First-principles data

* ScGe$_2$SbTe$_5$ in P3m1, No. 156, +2% (0001) biaxial strain: DFT-LDA calculated E$_g$^dir 0.274 eV
* HfTeO$_4$ in Cmmm, No. 65: HSE06@PBE calculated E$_g$^dir 2.776 eV
* ordered W$_{0.5}$Mo$_{0.5}$Te$_2$ in P-6m2, No. 187, -1.5% (0001) biaxial strain: r²SCAN calculated E$_g$^dir 1.124 eV
* NaNbO$_3$ in Amm2, No. 38, -3% axial strain in the [010] direction: LDA (VWN) calculated E$_g$^dir 2.829 eV [measured: unstrained NaNbO3 (Pbcm): smallest direct gap = 4.45 eV (295 K, spectroscopic ellipsometry)]
* CsLuC$_2$O$_6$ in C2/c, No. 15: HSE06@PBE calculated E$_g$^dir 6.786 eV
* In$_2$GaP$_2$As in P3m1, No. 156: GGA-PBEsol (remark: doubtful: the gap is so narrow that the bands may be crossed or inverted) calculated E$_g$^dir 0.041 eV
* SiGe$_2$N$_4$ in P2$_1$/m, No. 11, +2% (010) biaxial strain: HSE06@PBE calculated E$_g$^dir 3.949 eV
* CuAlCl4 in P2/m: PBE+D3(BJ) calculated E$_g$^dir 1.851 eV [measured: CuAlCl4 (P-42c): optical gap = 4.39 eV (powder, diffuse reflectance)]